Simulation summary

WAs2 (C2/m), under biaxial strain of -1.2% in the (100) plane | DFT (LDA) | cell volume per atom 16 Å^3/atom
PdPt2TeSe5 (Cm) | DFT-PBEsol | cell volume per atom 20 Å^3/atom
Sc4MnRu (Pmmn) | DFT-PBEsol | cell volume per atom 19 Å^3/atom
Ge4SPoTe2 (Fmm2), under biaxial strain of +0.8% in the (001) plane | hybrid DFT (HSE06) (remark: doubtful: the cell may not be fully relaxed) | cell volume per atom 27 Å^3/atom
β-GeTe | rev-vdW-DF2 | cell volume per atom 27 Å^3/atom [experiment: volume 27.27 Å³/atom (diffraction)]
B11 CuTi | HSE12s | cell volume per atom 14 Å^3/atom [experiment: volume 14.22 Å³/atom (diffraction)]
PtRuCr2 (Pmmm) | SevenNet-0 (machine-learned potential) | cell volume per atom 13 Å^3/atom
Ir2CoMoV2Si3 (Amm2) | MACE-MPA-0 (machine-learned potential) | cell volume per atom 13 Å^3/atom
CrVB2 (Amm2) | PET-OMAD-S (machine-learned potential) | cell volume per atom 8 Å^3/atom
ScCuHfSe4 (Imma) | DFT (r2SCAN) | cell volume per atom 23 Å^3/atom
Ga2CuFe (P4/mmm) | BEEF-vdW | cell volume per atom 13 Å^3/atom
C10Cl8 (P21/c) | r2SCAN+D3(BJ) | cell volume per atom 18 Å^3/atom [experiment: volume 17.53 Å³/atom (100 K, diffraction)]